Simulation summary

DFT (r2SCAN) run on orthorhombic LiPt5Cu3 [Pmmm] finished: bulk modulus = 196 GPa
r²SCAN+U run on triclinic ThPa3NbV4Si3O28 [P1] finished: bulk modulus = 68 GPa
r²SCAN+rVV10 run on monoclinic CuAuBi3 [P21/m] finished: bulk modulus = 67 GPa
DFT (r2SCAN) run on CsLuO2 [I-42d] finished: bulk modulus = 45 GPa
DFT (r2SCAN) run on rhombohedral Os2Ir3Pd2 [R-3m] finished: bulk modulus = 316 GPa
DFT (r2SCAN) run on HfTi2Ir5 [Amm2] finished: bulk modulus = 266 GPa
r²SCAN+rVV10 run on La4Ir9B2 [P-3m1] finished: bulk modulus = 205 GPa
DFT (r2SCAN) run on Ti3ZnGa8 [P4/mmm] finished: bulk modulus = 110 GPa
DFT-PBEsol run on hexagonal Zr4SnB2N2 [P-6m2] finished: bulk modulus = 196 GPa
DFT (r2SCAN) run on trigonal TaMo5HTe6Se2 [P31] finished: bulk modulus = 33 GPa
DFT (r2SCAN) run on triclinic Na2CrGe8Te11 [P1] finished: bulk modulus = 27 GPa
r²SCAN+rVV10 run on monoclinic CdPtO2(OH)2 [C2/c] finished: bulk modulus = 100 GPa
r²SCAN+rVV10 run on monoclinic scandium oxide (Sc2O3) [C2/m] finished: bulk modulus = 163 GPa [measured: Sc2O3 (Ia-3): bulk modulus = 154 GPa]
r²SCAN+U run on hexagonal CaMn2O4 [P-6] finished: bulk modulus = 114 GPa
r²SCAN+rVV10 run on RbBa2PCl2 [P63/mmc] finished: bulk modulus = 27 GPa
r²SCAN+rVV10 run on cubic Sr3AsCl3 [Pm-3m] finished: bulk modulus = 37 GPa
r²SCAN+rVV10 run on monoclinic SbP4 [P2/m] finished: bulk modulus = 36 GPa
DFT (r2SCAN) run on cubic NbIrSi [F-43m] finished: bulk modulus = 217 GPa
DFT (r2SCAN) run on hexagonal TiTa2AlB4 [P63/mmc] finished: bulk modulus = 232 GPa
r²SCAN+rVV10 run on orthorhombic titanium disulfide (TiS2) [Pnma] finished: bulk modulus = 55 GPa [measured: TiS2 (P-3m1): bulk modulus = 45.9 GPa (by x-ray diffraction under pressure)]
DFT (r2SCAN) run on orthorhombic Ta11ReGe24 [C222] finished: bulk modulus = 166 GPa
DFT (r2SCAN) run on rhombohedral La3Y2Hf5N10 [R3m] finished: bulk modulus = 197 GPa
DFT (r2SCAN) run on MnAs [P4/nmm] finished: bulk modulus = 24 GPa [measured: MnAs (P63/mmc): bulk modulus = 28.8 GPa (single crystal, Reuss value from compliances measured by Dörfler and Bärner)]
r²SCAN+D4 run on triclinic Li3Cu(C6H4O3N)4·4H2O [P1] finished: bulk modulus = 20 GPa